Compound & Space group & System & Theory & Remark & Result & experimental value \\
\hline
rhombohedral Co$_3$PtSi$_4$ & R3 & +1% uniaxial strain along [0001] & PBE & - & volume 11.9 Å³/atom & - \\
monoclinic InNbO$_4$ & C2/m & - & PBEsol & - & mean bond length between the In site and its 6 nearest neighbours 2.177 Å & - \\
cubic ZnCuRh$_4$O$_8$ & F$\bar{4}$3m & - & PBE & doubtful & DOS within ~0.4 eV of E$_F$ 0.392 states/eV per atom & - \\
MoReS4 & P-6m2 & at 2 GPa & PBE+D3(BJ) & - & DOS within ~0.2 eV of E$_F$ 0.526 states/eV per atom & - \\
trigonal In$_3$AsSb$_2$ & P3m1 & - & r²SCAN & doubtful: it includes the strain energy of another functional's geometry & formation enthalpy -0.27 eV/atom & - \\
SrV12Mn16 & I-42m & - & PBE & - & volume 13.0 Å³/atom & - \\
B4As3Sb & Cm & -1% biaxial strain in the (001) plane & PBEsol & - & largest B–ligand distance in the first coordination shell 2.228 Å; strain perpendicular to the (001) plane 0.438 % & - \\
Mn2SeTe & P3m1 & - & PET-OMat-S (machine-learned potential) & not the ground state & bulk elastic modulus 35 GPa & - \\
orthorhombic RuCuAl$_2$ & Amm2 & -2% biaxial strain in the (001) plane & PBEsol & - & volume 12.9 Å³/atom & - \\
rhombohedral AlBiO$_3$ & R$\bar{3}$ & on the lattice of TiBiO3 & HSE06 & - & calculated VBM–CBM gap 2.90 eV & - \\
monoclinic GeSSe & Cc & - & PET-MAD-S 1.6 (machine-learned potential) & - & energy relative to the ordered I212121 structure -0.512 meV per atom & - \\
Sn5S2Se3 & C2/m & - & r²SCAN & - & volume 26.1 Å³/atom & - \\
beta-Mg$_3$As$_2$ & - & -2% biaxial strain in the (10-10) plane & PBEsol & doubtful & static k value 22.6 & - \\
delta′-NbN & P6$_3$/mmc & started as NiAs type & MACE-MPA-0 (machine-learned potential) & - & total energy with respect to the WC structure type 84.75 meV per atom & - \\
rock-salt BP & - & - & PBE & doubtful: it includes the strain energy of another functional's geometry & formation enthalpy 0.64 eV/atom & BP (F-43m): formation enthalpy = -115 kJ/mol (give or take 0.024, from β-rhombohedral boron and white phosphorus, at 298 K, by fluorine combustion calorimetry) \\
cubic Mg$_2$Ge & - & on the lattice of Mg2Si & r²SCAN & - & average distance from each atom to its closest neighbor 2.745 Å; mean bond length between the Ge site and its 8 nearest neighbours 2.745 Å & - \\
tetragonal PbZrO$_3$ & P4mm & - & PBEsol & - & crystal density 7.983 g/cc; average distance from each atom to its closest neighbor 2.130 Å; lattice parameter a 4.114 Å; length of lattice vector c 4.257 Å; shortest distance between lead and a neighbouring atom 2.543 Å & PbZrO3 (Pbam): density = 8.3 g/cm³ \\
GeSb$_2$SeTe$_3$ & - & atomically thin sheet & optB88-vdW & doubtful & valence band maximum below the vacuum level 4.85 eV & - \\
monoclinic YScTa$_2$O$_8$ & P2 & +0.5% biaxial strain in the (001) plane & SevenNet-0 (machine-learned potential) & - & volume 12.7 Å³/atom & - \\
monoclinic Mn$_3$NiCu$_2$Al$_6$ & P2/m & at 6 GPa & SCAN & - & DOS within ~0.4 eV of E$_F$ 0.387 states/eV per atom; spin polarization ratio near the Fermi energy -5.55 %; largest local magnetic moment (spin contribution) 2.501 μB & - \\
orthorhombic NbTi$_3$Si$_8$ & Pmm2 & - & PBEsol & - & formation enthalpy -0.63 eV/atom & - \\
Al3InP4 & P-43m & +0.5% biaxial strain in the (001) plane & PBE & - & hole effective mass (harmonic mean over directions) 0.348 mₑ & - \\
trigonal Ni$_3$Si$_5$As & P3m1 & - & r²SCAN & - & DOS within ~0.2 eV of E$_F$ 0.237 states/eV per atom & - \\
epsilon-InSe & - & -0.8% biaxial strain in the (0001) plane & HSE06@PBE & - & calculated VBM–CBM gap 1.05 eV & unstrained InSe (P-6m2): band gap = 1.31 eV (4 K, near-band-edge photoluminescence peak) \\
rhombohedral CuIn & R$\bar{3}$m & - & PBEsol & - & formation enthalpy 0.18 eV/atom & - \\
θ-TaN & P-6m2 & +0.5% biaxial strain in the (0001) plane & PBE & - & wavenumber of the lowest-lying optical phonon at the Brillouin zone centre (negative if imaginary) 503.6 1/cm & - \\
hexagonal Sn$_2$N$_2$S & P6$_3$/mmc & - & PBE & doubtful: the cell is unstable against strain in DFT & c$_{11}$ 130.8 GPa; c$_{12}$ 162.6 GPa; c$_{13}$ 82.91 GPa; c$_{33}$ 186.3 GPa; c$_{44}$ -40.17 GPa & - \\
orthorhombic TiNbCo$_4$Al$_2$ & Pmm2 & - & PBEsol & - & formation enthalpy -0.29 eV/atom & - \\
NaSbBr$_4$ & - & atomically thin sheet, on the lattice of AgSbBr4 & AM05 & - & valence band maximum below the vacuum level 6.62 eV & - \\
hexagonal NbMo$_3$N$_4$ & P$\bar{6}$m2 & P-6m2 order with 6% unlike pairs & PBE & - & crystal density 8.822 g/cc; average distance from each atom to its closest neighbor 2.191 Å; lattice parameter a 2.879 Å; length of lattice vector c 22.90 Å & - \\
tetragonal ZnGa$_2$ & P4/mmm & - & LDA & - & DOS within ~0.2 eV of E$_F$ 0.303 states/eV per atom; average Fermi velocity 12.16 10⁵ m/s & - \\
ω-Ti & - & - & PET-OMAD-S (machine-learned potential) & - & wavenumber of the lowest-lying optical phonon at the Brillouin zone centre (negative if imaginary) 109.2 1/cm & - \\